Calculated properties

CeGeAsO6 (10-11) surface in P312, #149 / r2SCAN (remark: may be polar) / surface energy: 1.09 J/m²
Ta5Mo2C5 (tantalum molybdenum carbide) in I4/mmm, #139 / r2SCAN / E_f: -0.59 eV/atom
Ag2ZnSiTe4 in I-42m, #121 / r²SCAN+rVV10 / E_f: -0.16 eV/atom
SrCN2 (10-11) surface in P63/mmc, #194 / r2SCAN / surface energy: 0.68 J/m²
CdSe3I2 (1 0 -1) surface in P-1, #2 / r2SCAN / surface energy: 0.05 J/m²
MgIn2Te4 (magnesium indium telluride) in P-42m, #111 / a learned potential, on slabs that it relaxed and DFT didn't / weighted surface energy ⟨γ⟩ from the Wulff construction (slabs optimised with an ML potential, not with DFT): 0.50 J/m² / relative area of the predominant {hkl} family on the equilibrium crystal shape (ECS), from MLIP-optimized slabs without DFT reoptimization: 25 % / flatness of the Wulff construction from slabs optimized with a machine-learned interatomic potential and not with DFT: 1.38 / equilibrium morphology elongation (slabs optimised with an ML potential, not with DFT): 1 / equilibrium morphology sphericity (slabs optimised by ML potential, not by DFT): 0.93
Na5WSbSe8 in C2, #5 / r²SCAN+rVV10 / E_f: -0.82 eV/atom
Mn2Sc3AlO8 (manganese scandium aluminum oxide) in P213, #198 / r²SCAN+U / net magnetization: 0.00 μB per atom
AlV3Mo6S18 (aluminum vanadium molybdenum sulfide) in P63/mmc, #194 / r2SCAN (remark: the magnetic order is undecided) / largest atom-resolved magnetic moment: 0.49 μB / saturation magnetic polarisation J_s: 0.00 T / E(lowest non-FM order) − E(FM): -2 meV per magnetic atom
KYMnWO6 in P21 / HSE06 / calculated direct gap E_g^dir: 3.67 eV / mass per unit volume: 5.68 g/cm³ / signed distance to the hull of all other phases (positive above): 33 meV per atom
K3NiS2 in R-3c / r²SCANh / calculated direct gap E_g^dir: 2.38 eV / mass per unit volume: 2.18 g/cm³ / signed distance to the hull of all other phases (positive above): 35 meV per atom
Co2TeO6 in P321, #150 / r²SCAN+U / surface V_O formation energy: 0.73 eV
Ba3Ge4 (barium germanide) in P42/mnm, #136 / PBEsol / calculated direct gap E_g^dir: 0.17 eV / calculated band gap with SOC: 0.15 eV
Mg-Ni-Pt compound Mg2NiPt in Fm-3m, #225 / r2SCAN / volume per atom: 14.7 Å3/atom
Ti-Pd compound TiPd12 in Im-3, #204 / RPBE (remark: +0.03 eV and +0.12 eV on other faces) / oxygen adsorption energy calculated with the RPBE functional: 0.64 eV
Cs3Ga9Al4As10 (cesium gallium aluminum arsenide) in Pm-3, #200 / r²SCAN+rVV10 / elastic shear modulus: 35 GPa / Young's modulus: 87 GPa
Cs2ScZr5N8 in P-3m1 / r²SCAN+rVV10 / volume per atom: 14.5 Å3/atom
AlTaO4 (aluminum tantalum oxide) in I41md, #109 / r²SCAN+rVV10 / volume per atom: 10.2 Å3/atom [lab value: AlTaO4 (C2/m): volume = 11.73 Å³/atom (diffraction)]
TaGa2Si in I4/mmm / r2SCAN / calculated bandgap: 0.00 eV
WMoO6 (tungsten molybdenum oxide) in P-1, #2 / r²SCAN+rVV10 / E_f: -2.20 eV/atom
Ba4Nb14O23 (barium niobium oxide) in Cmmm, #65, neutral O vacancy / r2SCAN / change in total cell magnetization due to one vacancy: 0.95 μB
ThNiGe2 (thorium nickel germanide) in Cmcm, #63, (1 1 0) surface, nonmagnetic calculation / r2SCAN / electron work function: 3.19 eV
beta-YbBO3 / r2SCAN (remark: the magnetic order is undecided) / net magnetization: 0.20 μB per atom
In3Te2Se2 in C2/m, (201) surface / r²SCAN+rVV10 / surface energy: 0.36 J/m²